Calculated properties

Within HSE06, In₃AlGa₃P₂As₅ (space group Cm, No. 8) is found to have a G_VRH of 40.15 GPa, an E_Hill of 100.9 GPa, an In₃Al₄P₂As₅–In₃Ga₄P₂As₅ mixing energy (Cm endmembers as reference) of 0.168 meV atom⁻¹, a Poisson's ratio from the Hill-averaged bulk and shear moduli of 0.256, a hardness (Vickers, empirical estimate) of 6.063 GPa and an isotropic aggregate VP of 4.981 km/s.
Within HSE06, a Ca₃N₂(112̄0) slab (space group P3̄m1, No. 164) (9.6 Å thick) is found to have an E_surf of 1.03 J/m².
a CsAgCl₂(100) slab (space group P4/nmm, No. 129) (12.4 Å thick) was studied in PBEsol, where its E_surf equals 0.19 J/m².
As measured, CdI2 (P63mc) has a smallest direct gap of 3.8 eV (at an unstated temperature, by optical reflectivity, on a single crystal). A two-dimensional (2D) nanosheet of 2H-CdI₂ (3-layer) was studied in rev-vdW-DF2, where its theoretical lowest direct bandgap equals 2.386 eV.
Sc₃Ti₂N₄ (space group C2/m, No. 12) was studied in PBEsol, where its density of states within about 0.4 eV of the Fermi energy equals 0.385 states/eV per atom.
a SrHOCl(112̄0) slab (space group P6₃mc, No. 186) (4.1 Å thick) was studied in HISS, where its ionization potential (IP) equals 7.97 eV.
SrRu₂Ge₂ (space group I4/mmm, No. 139) was studied in PBEsol, where its density of states within about 0.2 eV of the Fermi energy equals 0.472 states/eV per atom.
a ZrAsS(100) slab (space group Immm, No. 71) (7.2 Å thick) was studied in HSE06, where its density of states within about 0.2 eV of the Fermi energy equals 0.179 states/eV per atom.
A neutral Ag vacancy in AgVF6 (space group R-3) (32-atom cell) was studied in r2SCAN+D3(BJ)-ATM, where its total magnetization of the cell equals 1 μB and its maximum atom-resolved spin moment equals 0.262 μB.
a Mg₂PdGa₃(101̄0) slab (space group P6₃/mmc, No. 194) (9.0 Å thick) was studied in r2SCAN, where its E_vac − EF equals 3.87 eV.
Within PBEsol, Ca₂Ag₂AlGa₅ (space group Amm2, No. 38) is found to have an E_form of -0.35 eV/atom.
a CaZn(110) slab (space group Pm3̄m, No. 221) (10.2 Å thick) was studied in r2SCAN+rVV10, where its density of states within about 0.2 eV of the Fermi energy equals 0.776 states/eV per atom.
ZrPdGe (space group Cmc2₁, No. 36) was studied in r2SCAN+SOC, where its density of states within about 0.4 eV of the Fermi energy equals 0.258 states/eV per atom.
Potassium replacing cesium (site 1 of 2) in Cs₃RhF₆ (space group R3̄, No. 148) (substituted fraction x = 1/9) was studied in PBEsol, where its ΔE_sub equals -0.23 eV.
Within optB88-vdW, BaPtGa3 (space group I4mm) is found to have a density of states within about 0.2 eV of the Fermi energy of 0.489 states/eV per atom.
CaNi₃PdGa₆ (space group Amm2, No. 38) was studied in PBEsol, where its bulk modulus B equals 118 GPa.